Calculated properties

| formula | space group | system | theory | mean atomic volume [Å³/atom] | experiment |
|---|---|---|---|---|---|
| wurtzite ZnTe | P6₃mc | - | optB86b-vdW | 28.8 | volume 27.59 Å³/atom (diffraction) |
| B₂PSb | R3m | ε_[0001] = -3%, uniaxial | DFT-PBEsol | 14.3 | - |
| ordered Ga₀.₂₅Al₀.₇₅As | P4̄m2 | - | DFT (LDA) | 22.4 | - |
| rock-salt SrTe | Fm-3m | - | SCAN | 37.7 | - |